Computed values

Al4CO4 [#36], point defect Mo_Al (site 1 of 3), substituted fraction x = 1/24; SCAN+rVV10; net μ_spin per cell 0.999 μ_B; maximum spin magnetic moment on a single atom 0.711 μ_B
In4S2Se3Te, two-dimensional crystal; GGA-PBEsol (remark: doubtful); E_vac − E_CBM 5.54 eV
scandium nickel phosphide (ScNi2P2) [#139], (100) slab, 3.7 Å thick film; r²SCAN; calculated VBM–CBM gap 0.00 eV
Hf-Pt-Au compound HfPt2Au, (110)-oriented slab, ca. 12 Å thick, outermost gold exchanged for palladium; mBEEF; work function Φ 4.63 eV
Cr-Ru compound CrRu3 [#44], (100) slab, 5.3 Å thick film; HSE; calculated VBM–CBM gap 0.00 eV
NbSe2H [R3m]; rVV10; V/N 17.4 A^3/atom
ordered Hf0.875Ti0.125C [#123], point defect Vac_C[0] (site 2 of 4), 32-atom cell, chemical potentials of the pure elements; r2SCAN+D3(BJ)-ATM; formation energy E_f 1.89 eV
hafnium cobalt silicide (HfCo6Si6) [#191], (10-11) slab, 11.0 Å thick film; GGA-PBEsol; γ_surf 2.33 J/m2
Ti2ZnN [P63/mmc], Au substituting for Ti, 1 in 16; SOGGA11; electronic density of states near the Fermi level (within about 0.4 eV) 0.547 states/eV per atom
gallium arsenide (GaAs) [#136], (100) slab, 17.3 Å thick film; r2SCAN+D3(BJ); γ_surf 0.59 J/m2; vs observed: GaAs (F-43m): surface energy 0.76 J/m² (single crystal, (110) face, double cantilever beam)
Cu-Zn-Ga compound Cu6ZnGa [#187], point defect Vac_Cu[0] (site 2 of 2), periodic cell with 24 atoms; mBEEF; electronic density of states near the Fermi level (within about 0.4 eV) 0.270 states/eV per atom
ε-MoO3, point defect Se_Mo, doped with 25% selenium; TASK; calculated width of the largest electronic gap close to E_F 3.142 eV; calculated occupied-unoccupied gap 3.142 eV; vs observed: undoped MoO3 (orthorhombic alpha-MoO3, Pnma): band gap 3.2 eV
Pt-Pd-Al compound Pt2Pd5Al [#55], point defect N_i[0], periodic cell with 32 atoms; r2SCAN+SOC; electronic density of states near the Fermi level (within about 0.4 eV) 0.833 states/eV per atom
yttrium silver nickel germanide (Y2AgNi3Ge4) [#21], point defect Al_Ge (site 2 of 3), substituted fraction x = 1/12; LDA; electronic density of states near the Fermi level (within about 0.4 eV) 0.481 states/eV per atom
nickel oxide (NiO) [#166], point defect Te_Ni, substituted fraction x = 1/14; PBEsol+DMFT; largest long-lived d-shell local moment in the paramagnetic state 1.877 μ_B; maximum short-time (τ = 0) d-shell moment 1.910 μ_B
Y5Pd4In [P4/mmm]; GGA-PBEsol; electronic density of states near the Fermi level (within about 0.2 eV) 0.623 states/eV per atom
tantalum nitride (TaN) [#109], point defect O_N, substituted fraction x = 1/18; r²SCAN; substitutional energy -0.04 eV
Fe-Pt compound FePt2 [#139], (001) slab, 5.7 Å thick film; r²SCAN; net spin moment 1.40 μ_B/atom
Ti2Sn [P63/mmc], Er substituting for Sn, 25% Er; r²SCAN (remark: doubtful: the cells may be in different spin or electronic states, so their differences needn't come from the stated change); electronic density of states near the Fermi level (within about 0.4 eV) 0.887 states/eV per atom
CaLaAuCu [F-43m], neutral Au-on-La antisite, 32-atom cell; GGA-PBEsol; electronic density of states near the Fermi level (within about 0.4 eV) 0.659 states/eV per atom
Ba-Mg compound Ba3Mg2 [#123], (110) slab, 12.1 Å thick film; r²SCAN; electronic density of states near the Fermi level (within about 0.2 eV) 1.179 states/eV per atom
Al4P3As [Pmm2], Ge substituting for Al (next to 4 P), 1 in 16; GGA-PBEsol (remark: doubtful: the moment doesn't fit the electron count, so bands are partly filled on this k-mesh); net μ_spin per cell 0.701 μ_B; maximum spin magnetic moment on a single atom 0.085 μ_B
magnesium ruthenium hydride (Mg2RuH6) [#225], point defect Vac_H[0], periodic cell with 72 atoms; GGA-PBEsol; mean outward NN displacement Δr around the defect -0.012 Å; maximum change in position of a host atom 0.069 Å
Sc5SbTe4 [I4/m], Se substituting for Te, 1 in 12; r²SCAN; electronic density of states near the Fermi level (within about 0.4 eV) 0.668 states/eV per atom